Compound & Space group & Theory & Result & experiment \\
\hline
NH₃F & R3̄m, no. 166 & HSE & calculated minimum direct band gap 8.65 eV & - \\
Na₃VOS₃ & R3m, no. 160 & HSE & calculated minimum direct band gap 2.00 eV & - \\
KZnH3 & R3m & HSE & calculated minimum direct band gap 4.67 eV & - \\
KCa₄(BO₃)₃ & Amm2, no. 38 & HSE & calculated minimum direct band gap 6.29 eV & - \\
Be₂ThTe₄ & Cccm, no. 66 & HSE & calculated minimum direct band gap 1.21 eV & - \\
AuCl & Cmme, no. 67 & HSE & calculated minimum direct band gap 3.02 eV & - \\
SrSb2O6 & R32 & HSE & calculated minimum direct band gap 2.10 eV; mass per unit volume 6.01 g/cm^3; formation energy ΔEcp relative to the most competing phases 213 meV atom⁻¹ & - \\
MgMnBr₅ & P1, no. 1 & HSE & calculated minimum direct band gap 1.33 eV & - \\
LaHSe & P6̄m2, no. 187 & HSE & calculated minimum direct band gap 3.21 eV & - \\
BiO₂ & C2/c, no. 15 & HSE & calculated minimum direct band gap 2.42 eV & band gap 2.0 eV (powder) \\
LuHCl₂ & R3m, no. 160 & HSE & calculated minimum direct band gap 5.38 eV & - \\
TlAg(CN)2 & P4/mmm & HSE & calculated minimum direct band gap 3.24 eV & - \\
Ag₃VO₄ & I4̄2m, no. 121 & HSE & calculated minimum direct band gap 2.36 eV & - \\
Bi₂GaSe₄Cl & C2/m, no. 12 & HSE & calculated minimum direct band gap 1.82 eV & - \\
AuBr & P4₂/ncm, no. 138 & HSE & calculated minimum direct band gap 2.59 eV & - \\
NiGe₃P₄ & I4̄2m, no. 121 & HSE & calculated minimum direct band gap 0.62 eV & - \\
β1-K₂ThF₆ & - & r²SCAN & calculated minimum direct band gap 7.30 eV & - \\
CuAlSi2P4 & Pmn21 & HSE & calculated minimum direct band gap 1.33 eV & - \\
Co3NbO6 & R3 & HSE & calculated minimum direct band gap 2.44 eV & - \\
CsSiH₃ & R3m, no. 160 & HSE & calculated minimum direct band gap 3.47 eV & - \\
As₂S₃ & P2₁, no. 4 & r2SCAN+rVV10 & calculated minimum direct band gap 1.97 eV & As2S3 (phase not stated): smallest direct gap 2.9 eV (single crystal, 10 K, strong direct-transition edge, optical absorption) \\
RbTlCl₂ & Fm3̄m, no. 225 & HSE & calculated minimum direct band gap 5.27 eV & - \\
thortveitite (Sc₂Si₂O₇) & C2/m, no. 12 & HSE & calculated minimum direct band gap 6.62 eV & - \\
KNaAsP₂ & Fmmm, no. 69 & r2SCAN+rVV10 & calculated minimum direct band gap 0.79 eV & - \\